With DFT-HSE06, we obtain for Fe(OH)2F (P1) a theoretical least direct gap of 4.37 eV.
Calculations on Tl3NbS4 (I-43m) with DFT-HSE06 yield a theoretical least direct gap of 3.26 eV. Experimentally, it has an optical gap of 2.5 eV (optical transmittance edge).
Calculations on CaLuCuS₃ (No. 63) with HSEsol yield a theoretical least direct gap of 2.41 eV, a density of 5.33 g/cm³ and an energy above competing phases of -12 meV/atom.
Calculations on AlSeI (No. 29) with HSE06+D3 yield a theoretical least direct gap of 3.92 eV, a density of 4.13 g/cm³ and an energy above competing phases of 2 meV/atom. Experiment gives AlSeI (monoclinic, P21/m) a density of 3.3 g/cm³.
Calculations on TiVO₃ (No. 161) with DFT-r2SCAN yield a theoretical least direct gap of 0.84 eV.
Calculations on thulia (No. 167) with DFT-HSE06 (remark: 4f levels left out) yield a theoretical least direct gap of 6.32 eV. Experimentally, Tm2O3 (Ia-3) has a band gap of 5.4 eV.
Calculations on KSbS₂ (No. 9) with DFT-HSE06 yield a theoretical least direct gap of 2.53 eV. In experiments on KSbS2 (C2/c), the band gap is 1.67 eV (polycrystal, 300 K, database entry flagged as not calculated).
Calculations on IrSeBr (No. 11) with DFT-HSE06 yield a theoretical least direct gap of 1.91 eV.
With DFT-HSE06, we obtain for WTe₂O₇ (No. 31) a theoretical least direct gap of 4.55 eV.
With HSEsol, we obtain for Ba₂Ge₅S₁₂ (No. 1) a theoretical least direct gap of 2.78 eV and a density of 3.74 g/cm³.
Calculations on B₂CSe (No. 122) with DFT-HSE06 yield a theoretical least direct gap of 1.57 eV.
With DFT-HSE06, we obtain for LiHCO3 (Cc) a theoretical least direct gap of 7.80 eV, a density of 1.95 g/cm³ and an energy above competing phases of 28 meV/atom.
Calculations on Rb₂AgTaS₄ (No. 70) with DFT-HSE06 yield a theoretical least direct gap of 3.50 eV.
With r2SCAN+rVV10, we obtain for Na3InS3 (C2/c) a theoretical least direct gap of 2.79 eV.
With r2SCAN+rVV10, we obtain for YMn2O5(OH) (P21) a theoretical least direct gap of 2.42 eV.
Calculations on Cs2Sr2(O2)3 (P63/m) with DFT-HSE06 yield a theoretical least direct gap of 3.71 eV.
Calculations on potassium yttrium sulfate (No. 155) with DFT-HSE06 yield a theoretical least direct gap of 7.46 eV, a density of 2.84 g/cm³ and an energy above competing phases of 17 meV/atom.
With DFT-HSE06, we obtain for LiLuTe2 (P63mc) a theoretical least direct gap of 2.86 eV.
With DFT-HSE06, we obtain for CsSbF6 (R-3) a theoretical least direct gap of 7.92 eV.
With r2SCAN+D4, we obtain for H₂IBrO₂ (No. 2) a theoretical least direct gap of 1.94 eV.
With DFT-HSE06, we obtain for AgSnBr₃ (No. 161) a theoretical least direct gap of 3.23 eV.
With DFT-HSE06, we obtain for LaLu₃O₆ (No. 26) a theoretical least direct gap of 5.99 eV.
Calculations on beryllium silicate (No. 74) with DFT-HSE06 yield a theoretical least direct gap of 8.74 eV. Experiment gives Be2SiO4 (R-3) a band gap of 8.5 eV (single crystal, 300 K, estimate from VUV reflection and luminescence excitation spectra).
With r2SCANh, we obtain for NaY₂NbO₆ (No. 146) a theoretical least direct gap of 5.46 eV and a density of 4.83 g/cm³.
Calculations on BaXeF8 (I-4) with DFT-HSE06 yield a theoretical least direct gap of 5.15 eV.
With DFT-HSE06, we obtain for Fr₅Pb₂F₉ (No. 139) a theoretical least direct gap of 4.19 eV.
Calculations on HeLiBr (No. 186) with DFT-HSE06 yield a theoretical least direct gap of 7.48 eV.
Calculations on α-cadmium(II) sulfate with DFT-HSE06 yield a theoretical least direct gap of 5.69 eV.
Calculations on TlAgF₂ (No. 123) with DFT-HSE06 yield a theoretical least direct gap of 3.29 eV.
Calculations on manganese dibromide (No. 164) with DFT-HSE06 yield a theoretical least direct gap of 4.61 eV. Measurements on MnBr2 (P-3m1) find a band gap of 5.1 eV (film, 2 layers, 1.7 K, scanning tunnelling spectroscopy).
With DFT-r2SCAN, we obtain for BaCuMnO₃ (No. 15) a theoretical least direct gap of 1.32 eV.
Calculations on CsLuHfO₄ (No. 2) with DFT-HSE06 yield a theoretical least direct gap of 5.35 eV.